Pb1 Sb2 Sn1 (R3m, #160) | PBE | ΔE_f: 0.13 eV atom⁻¹
Mo1 O8 V3 (C2/m, #12) | r2SCAN | average volume per atom: 10.2 Å³/atom
t-hafnium(IV) oxide | WC | calculated electronic band gap: 4.57 eV; vs experiment: HfO2 (phase not stated): band gap = 5.6 eV
InGa2As3 (P3m1), +1.6% biaxial strain in the (10-10) plane, other dimensions held | PBEsol+D4 (remark: doubtful: the gap is so narrow that the bands may be crossed or inverted) | calculated electronic band gap: 0.02 eV
S1 Se1 W1, two-dimensional (2D) nanosheet | LDA | hole effective mass (harmonic mean over directions): 0.436 m0
Ge1 N4 Si2 (P2_1/m, #11), -1% [010] uniaxial strain | PBEsol (remark: without LO-TO splitting) | highest-frequency Γ mode without LO–TO splitting: 1016 cm^-1
N5 Ta1 V4 (R-3m, #166), at 8 gigapascals | rSCAN | average volume per atom: 8.8 Å³/atom
orthorhombic PdSn, +1% equibiaxial strain in (100) | r2SCAN | length of lattice vector a: 6.078 Å | lattice constant b: 3.957 Å | unit-cell parameter c: 6.540 Å | mass density: 9.506 g/cc | mean nearest-neighbour (NN) spacing: 2.669 Å | minimum first-shell coordination distance d_min of Pd: 2.669 Å; vs experiment: PdSn (Pnma): a = 6.13, b = 3.87, c = 6.32 Å (diffraction, on the paper's own axes)
AlCl3, sheet, -1% biaxial strain in its plane | PBEsol | minimum optical phonon frequency ω_min at the Γ point (imaginary modes negative): 110.8 cm^-1
hexagonal mercury monoxide | LDA | ΔE_f: -0.70 eV atom⁻¹; vs experiment: formation enthalpy = -90.5 kJ/mol (yellow, hexagonal)
nickel | LDA | θ_D from elastic constants: 530.5 K; vs experiment: Debye temperature = 390 K (295 K)
calcite-type gallium orthoborate | r2SCAN | average volume per atom: 8.6 Å³/atom; vs experiment: volume = 8.53 Å³/atom (100 K, diffraction)
Al2 Ni3 Ti3 (Pm, #6), +1% equibiaxial strain in (001) | SevenNet-0 (machine-learned potential) | average volume per atom: 13.7 Å³/atom
ScSbSeTe2, sheet | LDA | calculated electronic band gap: 1.08 eV
Mo1 S8 W3 (P-6m2, #187) | PBE+D3(BJ) (remark: without LO-TO splitting) | highest-frequency Γ mode without LO–TO splitting: 467 cm^-1
Bi1 Sb3 Te6 (Cm, #8), +2% equibiaxial strain in (100) | PBE+D3(BJ) | average volume per atom: 31.9 Å³/atom
Cd3Al2Pb3C2 (P-6m2), at 3 GPa | WC | DOS within ~0.2 eV of E_F: 0.424 states/eV per atom
iron palladium (Pm-3m, #221) | PBEsol (remark: not the ground state; without LO-TO splitting) | highest-frequency Γ mode without LO–TO splitting: 181 cm^-1
Er1 Zn5 (P6/mmm, #191), under uniaxial strain of -1.5% in the [0001] direction, other dimensions fixed | MACE-MPA-0 (machine-learned potential) | strain energy: 2.065 meV atom⁻¹ | tension-positive uniaxial stress: -2.721 GPa
bcc titanium | SevenNet-0 (machine-learned potential) | Hill-averaged shear modulus G_H: 7.10 GPa | modulus of elasticity (Hill average): 20.79 GPa | elastic stiffness coefficient c11: 97.01 GPa | elastic stiffness coefficient c12: 91.72 GPa | elastic stiffness coefficient c44: 13.41 GPa; vs experiment: shear modulus = 15.3 GPa (β (bcc), 1273 K, average computed from measured single-crystal constants); Ti (α, hcp, P63/mmc): Young's modulus = 116 GPa (annealed)
O4 Si1 Sn1 (Cmmm, #65), +1.5% equibiaxial strain in (001) | PBEsol (remark: without LO-TO splitting) | highest-frequency Γ mode without LO–TO splitting: 796 cm^-1
B2 Fe2 Mn1 Ni1 (Cmm2, #35) | SevenNet-l3i5 (machine-learned potential) | average volume per atom: 9.1 Å³/atom
Mn3GaN (Pm-3m) | PBEsol | DOS within ~0.2 eV of E_F: 0.709 states/eV per atom | spin polarisation near the Fermi level: -30.38 % | largest on-site spin moment: 0.973 Bohr magnetons; vs experiment: ordered moment = 2.34 μB (cubic, for Mn, 4.2 K)
Al1 Au2 Cu1 (P-6m2, #187), at 4 gigapascals | EAM (force field) (remark: doubtful: it relaxed to a cell whose proportions differ from the given one's by over 8%) | average volume per atom: 15.4 Å³/atom
Al1 Ga1 In2 S6 (P-6m2, #187) | PBEsol | average volume per atom: 20.6 Å³/atom
Ca1 O6 Sr1 Zr2 (Cmmm, #65) | PBE | conduction-band effective mass: 0.55 m0
B1 In1 N1 Sb1 (P3m1, #156), -0.75% equibiaxial strain in (11-20) | PET-MAD-S 1.6 (machine-learned potential) | average volume per atom: 17.2 Å³/atom
CuCo7 (Cmm2) | PET-OMat-S (machine-learned potential) | Hill-averaged shear modulus G_H: 83.59 GPa | modulus of elasticity (Hill average): 216.5 GPa | ν_H: 0.295 | longitudinal wave velocity of the polycrystalline aggregate: 5.637 km s⁻¹ | S-wave velocity of the polycrystalline material: 3.041 km s⁻¹ | θ_D from elastic constants: 455.3 K
hcp zinc metal (P6_3/mmc, #194), +2.25% equibiaxial strain in (11-20) | vdW-DF | DOS within ~0.2 eV of E_F: 0.231 states/eV per atom | average Fermi velocity: 12.88 10⁵ m/s | half-trace of the in-plane stress tensor (compression negative): 3.963 GPa
3R-MoS2 (R3m), at 4 GPa | PBE+D3(BJ) | average volume per atom: 16.1 Å³/atom; vs experiment: MoS2 (R3m) at ambient pressure: volume = 17.73 Å³/atom (diffraction)
C2 N3 Nb4 Ti1 (R-3m, #166), at 2.5 gigapascals | PBEsol (remark: doubtful) | DOS within ~0.2 eV of E_F: 0.378 states/eV per atom
Fe4 Hf1 Ta1 (P6_3mc, #186) | PBE | DOS within ~0.4 eV of E_F: 1.122 states/eV per atom | spin polarisation near the Fermi level: -11.17 % | largest on-site spin moment: 1.615 Bohr magnetons